First-principles data

DFT-PBEsol run on Pd in Fm-3m, -0.5% uniaxial strain along [111] finished: volume = 15 Å³/atom; vs expt.: unstrained Pd (Fm-3m): volume = 14.75 Å³/atom (diffraction)
PBE+U run on VBi2CrO6 in C2/c finished: volume = 13 Å³/atom
SevenNet-l3i5 (machine-learned potential) run on FeNiB2 in Imma, +4.5% isotropic strain within the (001) plane finished: volume = 9 Å³/atom
PET-OMat-S (machine-learned potential) run on paraelectric lithium niobate, -3% isotropic strain within the (0001) plane finished: volume = 11 Å³/atom; vs expt.: unstrained LiNbO3 (R-3c): volume = 10.29 Å³/atom (diffraction)
DFT-PBE run on AlSb (aluminum antimonide) in I-4m2 finished: volume = 24 Å³/atom; vs expt.: AlSb (F-43m): volume = 28.86 Å³/atom (diffraction)
PET-OMAD-S (machine-learned potential) run on LuIn3 in Pm-3m finished: volume = 23 Å³/atom; vs expt.: volume = 23.59 Å³/atom (diffraction)
rev-vdW-DF2 run on TaWSe2Te2 in P3m1, +1% isotropic strain within the (0001) plane finished: volume = 24 Å³/atom
PET-MAD-S 1.6 (machine-learned potential) run on W2MoTi3Si3 in I4mm finished: volume = 15 Å³/atom
DFT-PBEsol run on RuCuAl2 in P4/mmm finished: volume = 13 Å³/atom
DFT-PBE run on SbBP2 in P3m1 finished: volume = 20 Å³/atom
DFT-r2SCAN run on CoNi2 in P-3m1 finished: volume = 11 Å³/atom
DFT-PBE run on ScGaO3 in R3c finished: volume = 11 Å³/atom
DFT-PBEsol run on Fe3CoMn3 in Cm, -1% isotropic strain within the (100) plane (remark: doubtful) finished: volume = 10 Å³/atom
DFT-PBEsol run on TiNiSi2 in P4/mmm, -1% isotropic strain within the (001) plane finished: volume = 12 Å³/atom
DFT-PBE run on IrSn2 in Fm-3m finished: volume = 22 Å³/atom; vs expt.: volume = 21.22 Å³/atom (diffraction)
vdW-DF-C09 run on H2NiO2 in P-3m1 finished: volume = 7 Å³/atom; vs expt.: volume = 7.80 Å³/atom (293 K, diffraction)
DFT-PBEsol run on Sr2ScNbO6 in P4/mmm finished: volume = 13 Å³/atom
PET-MAD-S 1.6+D3(BJ) (machine-learned potential) run on antifluorite potassium selenide in Fm-3m finished: volume = 36 Å³/atom; vs expt.: volume = 37.69 Å³/atom (diffraction)
PBE+D4 run on InGaAl2N4 in Cm, ε_[001] = +3%, uniaxial finished: volume = 12 Å³/atom
SevenNet-0 (machine-learned potential) run on NiCoAl2 in P4/mmm finished: volume = 12 Å³/atom
optB88-vdW run on HfTiZr2O8 in P-42m, -3% uniaxial strain along [001] finished: volume = 11 Å³/atom
DFT-PBEsol run on K2Na2OI2 in I4/mmm, +1.2% biaxial strain in the (001) plane finished: volume = 31 Å³/atom
DFT-r2SCAN run on NaSrLaTeO6 in F-43m finished: volume = 13 Å³/atom
SevenNet-l3i5 (machine-learned potential) run on ZrAl5C6 in C2/m finished: volume = 11 Å³/atom